Computed values

Compound  Space group  System  Functional  Average volume per atom [Å³ per atom]  experiment
monoclinic Hg2Sn2Sr  No. 11  -  r²SCAN  28.6  -
hexagonal PbTe  No. 194  -1% uniaxial strain along [0001]  SCAN  34.6  unstrained PbTe (Fm-3m): volume = 33.60 Å³/atom (diffraction)